Computed values

Ag2Se (space group P-3m1); HSE06 hybrid DFT; volume 21 Å³/atom; vs experimental value: Ag2Se (P212121): volume 19.86 Å³/atom (290 K, diffraction)
TiTaN (space group P4/mmm, #123); r2SCAN meta-GGA; volume 13 Å³/atom
half-Heusler ScRhTe; r2SCAN meta-GGA; volume 21 Å³/atom
hafnium disulfide (space group Fd-3m, #227); M06-HF; theoretical Eg 5.8 eV; vs experimental value: HfS2 (P-3m1): band gap 2.0 eV (indirect)
MgCdZn3O5 (space group Imm2); r2SCAN meta-GGA; frequency of the lowest Γ-point optical mode (negative values denote imaginary frequencies) 59.40 cm⁻¹; lattice thermal conductivity (κxx + κyy + κzz)/3 at 300 K 17.13 W m-1 K-1; lattice thermal conductivity (κxx + κyy + κzz)/3 at 300 K with one isotope per element 18.27 W m-1 K-1
La2Y2BiSb (space group Imma, #74); PET-MAD-S 1.6 (machine-learned potential); formation enthalpy -0.9 eV atom⁻¹
HfTiSn2 (space group P4/mmm, #123); HISS; D(E) averaged from about 0.2 eV below to about 0.2 eV above EF 0.315 states/eV per atom; mean magnitude of the group velocity on the Fermi surface 5.600 10⁵ m/s
GaAl3N4 (space group P-43m, #215), pressure: 10 GPa; DD-RSH-CAM; theoretical Eg 5.5 eV; vs experimental value: Al0.75Ga0.25N (alloy, wurtzite, P63mc): band gap 5.25 eV (film, 300 K, deep-UV photoluminescence)
YScAg2S4 (space group Cmm2, #35); HSE12s; orientationally averaged effective hole mass (harmonic average) 0.574 mₑ; VRH shear modulus G 35.40 GPa; E_VRH 91.36 GPa; ω_max(Γ) of the simulation cell 321.1 cm⁻¹; energy relative to the composition-weighted average of YAgS2 and ScAgS2 in their P-421m forms 4.809 meV atom⁻¹; VRH Poisson's ratio 0.290
In2AlNAs2 (space group P3m1, #156); N12; formation enthalpy 0.0 eV atom⁻¹
β-silver cadmium iodide (space group I-42m, #121); r2SCAN meta-GGA; volume 39 Å³/atom
Au5Sn (space group R32, #155); GGA-PBEsol; formation enthalpy -0.1 eV atom⁻¹; vs experimental value: formation enthalpy -34.8 kJ/mol (ζ′, hcp)
Ca2Si3GeO10 (space group P-1, #2); r2SCAN+rVV10; formation enthalpy -3.0 eV atom⁻¹
W3RuN4 (space group P3m1, #156); PET-OMat-S (machine-learned potential) (remark: without LO-TO splitting); highest Γ-point phonon frequency 706 cm⁻¹
La2Au4ZnGaIn2 (space group C222, #21); r2SCAN meta-GGA; bulk modulus B 91 GPa
TaNbMo (space group Imma, #74), same cell size and shape as ZrNbMo; vdW-DF-C09; D(E) averaged from about 0.2 eV below to about 0.2 eV above EF 0.503 states/eV per atom